r2SCAN run on Sc2Mn3Ru [P63/mmc] (remark: the magnetic order is undecided) finished: magnetic moment = 0.0 Bohr magnetons per atom
HSE06 run on LuAgOSe [Pmn21] finished: theoretical band-gap energy = 2.0 eV
PBE run on hexagonal LiYbAs [P63/mmc] finished: magnetic moment = 0.0 Bohr magnetons per atom
r2SCAN+rVV10 run on cubic perovskite KPbCl3 finished: volume = 35 Å³ per atom
r2SCAN+rVV10 run on CsAsO3 [Pbcm] finished: volume = 18 Å³ per atom
HSE06 run on Hg3BeTe2Cl4 [Cc] finished: theoretical smallest direct gap = 3.54 eV
r2SCAN run on tetragonal silicon (Si) [I-42d] finished: volume = 18 Å³ per atom [lab value: Si (Fd-3m): volume 20.02 Å³/atom (298 K, diffraction)]
r2SCAN+D4 run on PH4Cl [P4/nmm] finished: formation energy per atom = -0.3 eV/atom [lab value: PH4Cl (phase not stated): formation enthalpy -34.7 kcal/mol (relative to white phosphorus)]